Calculated properties

Task: estimate the rVV10 result for W₂V₂S₅Se₃ [P3m1].
Answer: electronic density of states near the Fermi level (within about 0.4 eV) 0.247 states/eV per atom, spin polarization near EF -36.94 % and largest local magnetic moment (spin contribution) 0.830 μB

Task: estimate the DFT (PBEsol) result for a (110)-oriented Co₃Cu surface [P4/mmm] (t_film = 7.0 Å).
Answer: total magnetic moment per atom 1.28 Bohr magnetons per atom

Q: What does r2SCAN+SOC give for an I atom occupying a Te lattice site in Ti₂Te₃ [R-3] (1 out of 18) (remark: doubtful: it includes the strain energy of another functional's geometry)?
A: The substitution energy E_sub is 0.29 eV.

Task: estimate the DFT (PBEsol) result for CoCu₆ [R-3m].
Answer: total magnetic moment per atom 0.21 Bohr magnetons per atom

Q: What does PET-OMat-S (machine-learned potential) give for Br substituting for Te (8-fold site) in Tl4PbTe3 [I4/mcm] (1 in 12)?
A: The substitution energy E_sub is -0.74 eV.

Task: estimate the DFT-LDA result for a sheet of TiCl2 [C2/m] (1 layer).
Answer: EA 4.53 eV

Q: What does hybrid DFT (HSE06) give for a neutral Al vacancy in Zn₇Al [C2/m] (32-atom supercell)?
A: The electronic density of states near the Fermi level (within about 0.4 eV) is 0.271 states/eV per atom.

Q: What does DFT (PBEsol) give for a La atom occupying a Ta lattice site in anti-CdI2-type Ta₂C (1 out of 18)?
A: The substitution energy E_sub is 4.37 eV.

Task: estimate the DFT (r2SCAN) result for an Al atom occupying a Si lattice site in SrAg₂GeSi [I4mm] (1 out of 5).
Answer: lattice parameter a 4.444 Å, c lattice constant 10.63 Å, mean dopant–neighbour distance over the 5 closest atoms 2.599 Å and change in cell volume per atom 0.914 %

Task: estimate the HSE12s result for MgCd5Se4Te2 [P3m1].
Answer: computed largest Eg near the Fermi energy 1.135 eV and computed electronic gap between occupied and empty levels 1.135 eV

Q: What does DFT (r2SCAN) give for Y₂PdAs₂ [P6₃mc]?
A: The electronic density of states near the Fermi level (within about 0.4 eV) is 0.193 states/eV per atom.

Q: What does EV93 give for a Li atom occupying a Nb lattice site (3-fold site) in hexagonal perovskite Ba₅Nb₄O₁₅ (1 out of 4)?
A: The total magnetic moment per cell is 2.014 μB and the largest local magnetic moment (spin contribution) is 0.552 μB.

Task: estimate the v2-sregTM result for a (110)-oriented IrIn₂ surface [Fm-3m] (t_film = 6.7 Å) (remark: doubtful).
Answer: electronic density of states near the Fermi level (within about 0.2 eV) 0.502 states/eV per atom

Task: estimate the rev-vdW-DF2 result for a (10-11)-oriented Li₂SrAg₂P₂ surface [R-3m] (t_film = 11.0 Å).
Answer: EA 3.46 eV

Q: What does MACE-MPA-0 (machine-learned potential) give for AlInCu [Ima2]?
A: The transverse elastic wave velocity in the polycrystal is 1.928 km s⁻¹ and the elastic Debye temperature θD is 248.6 K.

Q: What does DFT (r2SCAN) give for the (010) surface of Ca2YAu2AgIn3 [Amm2] (20.3 Å film)?
A: The WF is 3.14 eV.

Q: What does r2SCAN+rVV10 give for PdGa4Al [I4/mcm] (remark: doubtful)?
A: The electronic density of states near the Fermi level (within about 0.4 eV) is 0.235 states/eV per atom.

Q: What does r2SCAN+SOC give for a Ba atom occupying a Sr lattice site in SrPd₄Ag [F-43m] (1 out of 4)?
A: The substitution energy E_sub is 0.51 eV.

Task: estimate the DFT (r2SCAN) result for a (11-20)-oriented SrAgCu₂ surface [R3m] (t_film = 8.6 Å).
Answer: ⟨dNN⟩ 2.646 Å, separation of the film's two opposite outermost atomic planes 6.580 Å and shortest nearest-neighbor distance 2.424 Å

Q: What does DFT (r2SCAN) give for TiIr₂Al₈ [Immm]?
A: The enthalpy of formation is -0.66 eV per atom.

Q: What does OFR2 give for Pb substituting for Mg in Mg2Sc2Au3Zn [P-4m2] (1 in 8) (remark: doubtful: it includes the strain energy of another functional's geometry)?
A: The substitution energy E_sub is 0.81 eV.

Task: estimate the r2SCAN+D3(BJ)-ATM result for a (10-11)-oriented YScO₃ surface [R-3] (t_film = 9.1 Å).
Answer: ionization potential 4.69 eV

Q: What does HISS give for a Ni atom occupying a Zn lattice site (next to 1 W, 5 Zn and 8 Zr) in Zr₄WZn₃ [P4/mmm] (1 out of 12)?
A: The electronic density of states near the Fermi level (within about 0.4 eV) is 0.569 states/eV per atom.

Task: estimate the r2SCAN+SOC result for a (001)-oriented Pt₅B₂ surface [C2/c] (t_film = 11.4 Å).
Answer: electronic density of states near the Fermi level (within about 0.2 eV) 0.465 states/eV per atom

Q: What does HSE12s give for a (110)-oriented MnAl surface [Pm-3m] (t_film = 10.3 Å)?
A: The electronic density of states near the Fermi level (within about 0.2 eV) is 0.263 states/eV per atom, the spin polarization near EF is -44.59 % and the largest local magnetic moment (spin contribution) is 4.318 μB.

Task: estimate the PBEsol+D3 result for a (100) thin film of Cd₂HgTe₃ (thickness ≈ 14 Å, indexed as {11-20} in the underlying hexagonal cell, Se substituted for the outermost Te).
Answer: EA 4.35 eV

Task: estimate the hybrid DFT (HSE06) result for a neutral Nb vacancy (14-fold site) in Nb₃Mo₂ [I4/mmm] (25-atom supercell).
Answer: electronic density of states near the Fermi level (within about 0.4 eV) 0.710 states/eV per atom

Task: estimate the HISS result for Zn₂SiGeP₃Sb [P1].
Answer: computed band gap 1.83 eV

Q: What does hybrid DFT (HSE06) give for a (100)-oriented SrLa₇ surface [Immm] (t_film = 7.4 Å) (remark: doubtful: it includes the strain energy of another functional's geometry)?
A: The γ_surf is 0.72 J m⁻².

Task: estimate the DFT (PBEsol) result for an Al atom occupying a Ga lattice site (site 3 of 3) in InGa₅Sb₆ [P-4m2] (1 out of 10).
Answer: substitution energy E_sub 0.02 eV

Task: estimate the rVV10 result for α-V₂O₅ [Pmmn].
Answer: atomic volume 12.9 Å^3/atom
As measured, it has a volume of 12.65 Å³/atom (diffraction).

Q: What does hybrid DFT (HSE06) give for a (10-10)-oriented ZrRhGa surface [P-62m] (t_film = 18.7 Å)?
A: The electronic density of states near the Fermi level (within about 0.2 eV) is 0.474 states/eV per atom.